DFT-r2SCAN predicts that Ba2SrPbSe4 (space group P2/m, monoclinic) ((001) in-plane biaxial strain of +2.25%) has a volume of 34 Å³ per atom.

DFT-PBEsol predicts that W2MoSi (space group Ama2, orthorhombic) (fixed V2MoSi cell) has a resistivity at 300 K of 9 μΩ cm.

DFT-PBEsol gives scheelite CaWO4 a volume of 13 Å³ per atom. When it is measured, the volume is 13.03 Å³/atom (diffraction).

PET-MAD-S 1.6 (machine-learned potential) gives ScIn2AlN4 (space group R-3m, rhombohedral) a volume of 11 Å³ per atom.

DFT-PBEsol gives Ga3AlN3As (space group Pm, monoclinic) ((001) in-plane biaxial strain of -1.2%) a lowest optical phonon at the zone centre (negative if imaginary) of 56.26 cm⁻¹.

MACE-MPA-0 (machine-learned potential) gives Mg2NiAg (space group Fm-3m, cubic) a volume of 16 Å³ per atom.

vdW-DF2 predicts that Ca3Al2O6 (space group I4/mmm, tetragonal) has a lowest optical phonon at the zone centre (negative if imaginary) of 119.0 cm⁻¹.

DFT-r2SCAN gives Mg2LaZn2 (space group I4/mmm, tetragonal) ((110) in-plane biaxial strain of -3%) a density of states within about 0.2 eV of the Fermi level of 0.798 states/eV per atom and a mean in-plane stress, positive in tension of -3.172 GPa.

LC-ωPBE gives sodalite-type Sr4Al6O12Te a computed smallest direct gap of 8.679 eV.

DFT-PBEsol gives CaAg2La (space group Fm-3m, cubic) a density of states within about 0.2 eV of the Fermi level of 0.745 states/eV per atom, a mean Fermi velocity of 4.390 10⁵ m/s, a shear modulus (Hill average) of 21.24 GPa, a Young's modulus (Hill average) of 56.20 GPa, an elastic constant C11 of 74.31 GPa and an elastic constant C12 of 42.32 GPa.

HSE06+BSE predicts that BaHfP2O8 (space group P-3m1) has a binding energy of the lowest direct exciton of 1.253 eV, an energy of the lowest bright exciton of 5.491 eV and a refractive index at 589 nm with excitons of 1.740.

HSE03 gives Sn2Si3Se6 (space group C2, monoclinic) a computed band gap of 0.0 eV.

DFT-r2SCAN gives Ni2SeO (space group Fmmm, orthorhombic) (remark: doubtful: the cell and its end members may not have kept one structure) an energy of mixing from NiO and NiSe in the P42/mmc structure of 296.6 meV/atom.

DFT-PBEsol gives LuZrTi2P2 (space group I4mm, tetragonal) an elastic constant C33 of 278.1 GPa, an elastic constant C44 of 95.04 GPa, a Poisson's ratio (Hill average) of 0.241, a longitudinal speed of sound in a polycrystal of 5.963 km/s, a transverse speed of sound in a polycrystal of 3.482 km/s and an elastic Debye temperature of 451.2 K.

PET-OMat-S (machine-learned potential) predicts that PdWP2 (space group P63/mmc) has a lowest optical phonon at the zone centre (negative if imaginary) of 65.39 cm⁻¹.

DFT-HSE06 predicts that PbSnTe2 (space group R3m, rhombohedral) (+2.4% uniaxial deformation along [1-100]) has a mean transverse strain of -0.762 %.